Calculations on the (110) surface of zinc-blende AlP in F-43m (3.9 Å film) with PBEsol yield an E_vac − E_CBM of 3.9 eV.
Calculations on a (11-20)-oriented surface of wurtzite CdTe (11.5 Å film) with PBEsol yield an E_vac − E_CBM of 3.9 eV. In experiments on CdTe (F-43m), the electron affinity is 4.28 eV.
Calculations on a two-dimensional (2D) nanosheet of WMoTe4 in Cm, No. 8 (2 layers) with rev-vdW-DF2 (remark: doubtful) yield an E_vac − E_CBM of 3.9 eV.
With PBE, we obtain for the (001) surface of AgReO4 in I41/a (11.6 Å film) an E_vac − E_CBM of 5.0 eV.
Calculations on a (100)-oriented surface of In3P2As in I-4m2, No. 119 (8.5 Å film) with HSE06@PBE yield an E_vac − E_CBM of 3.9 eV.
With PBEsol, we obtain for the (010) surface of Sc2In3AlN6 in C2/m (9.6 Å film) an E_vac − E_CBM of 3.6 eV.
Calculations on a (111)-oriented surface of Cu2O in Pn-3m, No. 224 (5.0 Å film) with HSE03 yield an E_vac − E_CBM of 4.2 eV. Experiment gives Cu2O (Pn-3m) an electron affinity of 3.1 eV (approximate value).
With LDA, we obtain for a two-dimensional (2D) nanosheet of CdNi2Br6 in C2/m, No. 12 (1 layer) an E_vac − E_CBM of 5.6 eV.
Calculations on a (010)-oriented surface of GeSc2Se2Te2 in Imm2, No. 44 (8.5 Å film) with HSEsol yield an E_vac − E_CBM of 3.9 eV.
Calculations on a (010)-oriented surface of CaSc2ZrO6 in P21/c, No. 14 (5.1 Å film) with PBEsol yield an E_vac − E_CBM of 1.7 eV.
With HSE06@PBE, we obtain for the (10-10) surface of wurtzite CdS in P63mc (10.7 Å film) an E_vac − E_CBM of 4.2 eV. As measured, CdS (P63mc) has an electron affinity of 4.5 eV.
With HSE06, we obtain for a two-dimensional (2D) nanosheet of BiSbSTe2 (remark: doubtful) an E_vac − E_CBM of 4.2 eV.
With HSE06@PBE, we obtain for a (110)-oriented surface of cubic CdF2 (7.7 Å film) an E_vac − E_CBM of 4.3 eV. In the lab, CdF2 (fluorite, Fm-3m) shows an electron affinity of 4 eV (single crystal, photoemission yield).
Calculations on a two-dimensional (2D) nanosheet of BiSbTe3 in C2/m, No. 12 (2 layers) with HSE06 yield an E_vac − E_CBM of 4.2 eV.
Calculations on the (100) surface of ZrO2 in P42/nmc (7.2 Å film) with HSE06@PBE yield an E_vac − E_CBM of 1.7 eV. Measurements on ZrO2 (phase not stated) find an electron affinity of 2.07 eV.
Calculations on a (010)-oriented surface of Ga2AlAs3 in Imm2, No. 44 (12.1 Å film) with LDA yield an E_vac − E_CBM of 4.3 eV.
Calculations on a two-dimensional (2D) nanosheet of ZrPI with r²SCAN+rVV10 (remark: doubtful) yield an E_vac − E_CBM of 4.8 eV.
With r²SCAN+D3(BJ), we obtain for a two-dimensional (2D) nanosheet of WMoO4 in Cm, No. 8 (3 layers) an E_vac − E_CBM of 5.5 eV.
Calculations on a two-dimensional (2D) nanosheet of MoSSe in Cm, No. 8 (1 layer) with LDA yield an E_vac − E_CBM of 4.1 eV.
With AM05, we obtain for a (11-20)-oriented surface of 2H delafossite AuAlO2 (4.4 Å film) an E_vac − E_CBM of 4.2 eV.
With PBEsol, we obtain for a (110)-oriented surface of Sc3Al2N5 in I4/mmm, No. 139 (4.3 Å film) an E_vac − E_CBM of 2.4 eV.
Calculations on a (10-10)-oriented surface of Pb6S5Se in P-3m1, No. 164 (3.6 Å film) with PBEsol yield an E_vac − E_CBM of 3.7 eV.
Calculations on a (001)-oriented surface of SnS2 in Fd-3m, No. 227 (7.8 Å film) with revTPSS yield an E_vac − E_CBM of 4.8 eV. When SnS2 (2H polytype, hexagonal layered, P-3m1) is measured, the electron affinity is 4.16 eV (single crystal, (001) face, 300 K, IPES and XPS secondary electron cut-off).
With PBEsol, we obtain for a (100)-oriented surface of ZrTiO4 in C2, No. 5 (9.7 Å film) an E_vac − E_CBM of 4.5 eV.